{"formula": "HfCoGa5", "sg": "P4/mmm", "xc": "LDA", "V/N [Å³/atom]": 15.0}
{"formula": "Cs₂CdPb", "sg": "Cmcm", "xc": "optB88-vdW", "V/N [Å³/atom]": 45.9}
{"formula": "Mg3Zn3S5Se", "sg": "P1", "case": "-2.4% uniaxial strain along [100]", "xc": "PBEsol", "V/N [Å³/atom]": 21.2}
{"formula": "IrSeSO₈", "sg": "Cm", "xc": "r2SCAN+D3(BJ)", "V/N [Å³/atom]": 13.4}
{"formula": "CaCu₂Ga", "sg": "R-3m", "xc": "PBEsol+D3(BJ)", "V/N [Å³/atom]": 17.6}
{"formula": "Ba2Mg4Si3GeO14", "sg": "Pm", "xc": "MACE-MPA-0 (machine-learned potential)", "V/N [Å³/atom]": 14.9}
{"formula": "Cs₃RhF₆", "sg": "Fm-3m", "xc": "PBEsol", "V/N [Å³/atom]": 21.1}
{"formula": "ordered SnS₀.₂₅Se₀.₅Te₀.₂₅", "sg": "P4/mmm", "xc": "PBEsol", "V/N [Å³/atom]": 27.0}
{"formula": "Ir₂AgZn₅", "sg": "I4/mmm", "case": "uniaxially strained by +0.5% along [100]", "xc": "r2SCAN", "V/N [Å³/atom]": 14.1}
{"formula": "y-Y₂Si₂O₇", "xc": "PBEsol", "V/N [Å³/atom]": 12.7, "measured": "volume = 12.79 Å³/atom (diffraction)"}
{"formula": "Hf2MoWO10", "sg": "Pm", "case": "-0.5% biaxial strain in the (001) plane", "xc": "r2SCAN", "V/N [Å³/atom]": 12.8}
{"formula": "NdSiO", "sg": "C2/m", "xc": "r2SCAN", "remark": "not the ground state", "V/N [Å³/atom]": 18.8}
{"formula": "Cs2CoSeSF", "sg": "Cm", "case": "-1% uniaxial strain along [11-20]", "xc": "r2SCAN", "V/N [Å³/atom]": 23.1}
{"formula": "InMgSb", "sg": "R3m", "case": "(0001) plane strained biaxially by -1.2%", "xc": "r2SCAN", "V/N [Å³/atom]": 27.4}
{"formula": "TiRhCoGa", "sg": "F-43m", "xc": "PBEsol", "remark": "not the ground state", "V/N [Å³/atom]": 13.0}
{"formula": "Rb₂PbCd₂Se₄", "sg": "C2/m", "case": "under an applied pressure of 2 GPa", "xc": "PBEsol", "V/N [Å³/atom]": 28.5}
{"formula": "Pt₂In₃", "sg": "P-3m1", "case": "uniaxially strained by -4.5% along [0001]", "xc": "PBEsol", "V/N [Å³/atom]": 19.5}
{"formula": "Cd₅Hg₂Te₇", "sg": "R3m", "xc": "Stillinger-Weber (force field)", "V/N [Å³/atom]": 33.9}
{"formula": "C₂ClNO", "sg": "P-1", "case": "under an applied pressure of 0.5 GPa", "xc": "PBEsol+D3(BJ)", "V/N [Å³/atom]": 14.7}
{"formula": "Nb₂TaMo₆", "sg": "C2/m", "xc": "PET-OMat-S (machine-learned potential)", "V/N [Å³/atom]": 16.5}
{"formula": "FePtGa₂", "sg": "P4/mmm", "xc": "PBEsol", "V/N [Å³/atom]": 13.2}
{"formula": "ZnInGaO₄", "sg": "Imma", "xc": "r2SCAN", "V/N [Å³/atom]": 11.6}
{"formula": "Y₃FeMg₅", "sg": "P-62m", "xc": "PBEsol", "remark": "not the ground state", "V/N [Å³/atom]": 24.1}
{"formula": "FeF₃", "sg": "Pm-3m", "case": "magnetic configuration: parallel", "xc": "r2SCAN", "V/N [Å³/atom]": 14.4, "measured": "FeF3 (R-3c): volume = 12.98 Å³/atom (diffraction)"}